Simulation summary

[r2SCAN+D3(BJ)] ScBrI2 (Cm, monoclinic): volume = 42.8 Å³/atom
[PET-OMat-S (machine-learned potential)] In2PdNi (P4/mmm, tetragonal): volume = 17.0 Å³/atom
[HSE06+D3(BJ)] 1T-TaTe2 (P-3m1, trigonal): volume = 24.4 Å³/atom; vs measured: TaTe2 (C2/m): volume 26.32 Å³/atom (diffraction)
[AM05] AlSiCN (P3m1, trigonal): volume = 10.4 Å³/atom